DFT results

[PBE] Ru3Rh2Al5 in P4/mmm, +1% biaxial strain in the (100) plane (remark: doubtful: it includes the strain energy of another functional's geometry): energy relative to the unstrained cell = -3.930 meV/atom
[PBE] Hf2ZrS6, nanosheet, ε_biax = -0.75% in plane: ionization energy = 6.29 eV
[PBEsol] GaP, lattice parameters set to InP values (remark: without LO-TO splitting): top optical phonon = 261 cm-1; vs measured: unstrained GaP (zincblende, F-43m): highest zone-centre phonon = 365 cm⁻¹ (quoted experimental phonon frequency)
[PBEsol] MgCd2S2Se in P3m1, #156: elastic constant C33 = 89.73 GPa, elastic constant C44 = 14.31 GPa, Poisson's ratio (Hill average) = 0.366, longitudinal speed of sound in a polycrystal = 4.287 km/s, transverse speed of sound in a polycrystal = 1.969 km/s, elastic Debye temperature = 225.8 K
[LDA] Mg6CdZnSe8 in Cmmm, #65: lattice constant a = 7.641 Å, lattice constant b = 21.67 Å, lattice constant c = 3.810 Å, density = 5.030 g/cm³, mean distance to the nearest neighbour = 2.680 Å, shortest distance from Zn to its first shell of neighbours = 2.608 Å
[HSE06] SiGe in R-3m: computed band gap = 1.01 eV; vs measured: Si0.5Ge0.5 (alloy, amorphous): optical gap = 1.43 eV (film, hydrogenated a-Si,Ge:H, about 50 at.% Ge, magnetron sputtered, Tauc plot)
[EAM (force field)] TaW2Mo in C2/m, #12, C2/m ordering, 44% unlike pairs: volume = 16.3 Å³/atom
[LDA] MgZnO2 in Cm, #8, uniaxial strain ∥ [100]: +2%: computed smallest direct gap = 1.784 eV; vs measured: MgZnO2 (alloy, P63mc): band gap = 4.5 eV (film)
[r2SCAN] L12 AgAu3, (001) biaxial strain, ε = +0.5%: density of states within about 0.2 eV of the Fermi level = 0.258 states/eV per atom, mean Fermi velocity = 10.65 10⁵ m/s, energy relative to the unstrained cell = 0.254 meV/atom, mean in-plane stress, positive in tension = 0.465 GPa
[PBE] PdNi6 in R-3, +1.5% shear strain between [1-100] and [0001]: mean distance to the nearest neighbour = 2.480 Å, shortest distance from Pd to its first shell of neighbours = 2.557 Å, longest distance from Pd to its first shell of neighbours = 2.581 Å
[PET-OMAD-S (machine-learned potential)] Ta3Si in P42/n, -0.8% uniaxial strain along [001]: energy relative to the unstrained cell = 0.655 meV/atom, uniaxial stress, positive in tension = -1.655 GPa
[LDA] Sn3CGe2 in I-4m2, #119: density of states within about 0.2 eV of the Fermi level = 0.138 states/eV per atom, shear modulus (Hill average) = 36.07 GPa, Young's modulus (Hill average) = 92.30 GPa, elastic constant C11 = 118.3 GPa, elastic constant C12 = 40.98 GPa, elastic constant C13 = 50.62 GPa
[LDA] V6PN2 in P-31m, #162, P-31m ordering, 33% unlike pairs: density = 6.007 g/cm³, mean distance to the nearest neighbour = 1.995 Å, lattice constant a = 4.892 Å, lattice constant c = 9.726 Å
[r2SCAN] ScBa2Cu3O7 in Pmmm, #47, 8 GPa: density of states within about 0.4 eV of the Fermi level = 0.209 states/eV per atom
[PBE] NaCl-type SnSe: longitudinal speed of sound in a polycrystal = 3.862 km/s, transverse speed of sound in a polycrystal = 2.238 km/s, elastic Debye temperature = 244.2 K; vs measured: SnSe (Pnma): longitudinal speed of sound = 2.73 km/s (ultrasonic pulse echo), transverse speed of sound = 1.25 km/s (ultrasonic pulse echo); SnSe (orthorhombic, Pnma): Debye temperature = 210 K (80 K)
[PBE] alpha-cristobalite GeO2 in P41212 (remark: doubtful): mean distance to the nearest neighbour = 1.766 Å, lattice constant c = 7.305 Å, mean distance from the Ge site to its 4 nearest neighbours = 1.769 Å; vs measured: a = 4.99, c = 7.06 Å (α-cristobalite type)
[PBEsol] Pb2CGe in P3m1, #156: energy of formation = 1.01 eV/atom
[PBE] W3CoB3 in Cmcm, #63: net moment = 0.00 μB/atom
[PET-OMAD-S (machine-learned potential)] Na4SnS4 in P-42_1c, #114, uniaxial strain ∥ [110]: -1%: volume = 23.3 Å³/atom
[WC] Nb8CN7 in P-3m1, +3% shear strain between [1-100] and [0001]: density of states within about 0.4 eV of the Fermi level = 0.277 states/eV per atom
[HSE06] SnSeTe, nanosheet (remark: doubtful: this k-mesh is coarse for a metal): electron affinity = 5.48 eV
[PBE] HfTi3Si8 in Imm2, #44, sheared by +4.5% between the [001] and [010] axes: mean distance to the nearest neighbour = 2.501 Å, shortest distance from Hf to its first shell of neighbours = 2.648 Å, longest distance from Hf to its first shell of neighbours = 2.902 Å
[PET-OMat-S+D3(BJ) (machine-learned potential)] demicheleite-(Cl) (BiSCl) in Pnma, #62, uniaxial strain ∥ [001]: +3%: energy relative to the unstrained cell = 0.660 meV/atom, uniaxial stress, positive in tension = 0.301 GPa
[r2SCAN] Ca2PF in P-3m1, #164: mean electron mass = 0.28 m_e